First-principles data

According to PBE+D3(BJ), MoS8W3 in P-6m2 (+2.25% biaxial strain in the (0001) plane) has a calculated smallest direct gap of 1.256 eV. In experiments on Mo0.25W0.75S2 (alloy, P63/mmc), the optical gap is 1.9 eV (1 layer, reflectance contrast at room temperature).
According to DFT-PBE, GeO4Ti in Cmmm has a bulk modulus of 204 GPa.
According to DFT-r2SCAN, Mg3Ni4Si3 in Pm (on the lattice of Ni4Cd3Si3) has a density of states within about 0.2 eV of the Fermi level of 0.257 states/eV per atom.
At the PET-MAD-S 1.6 (machine-learned potential) level, GaMgO4Sc in R3m (+4.5% biaxial strain in the (10-10) plane, other dimensions held) shows an energy relative to the unstrained cell of 48.09 meV/atom and a mean in-plane stress, positive in tension of 13.90 GPa.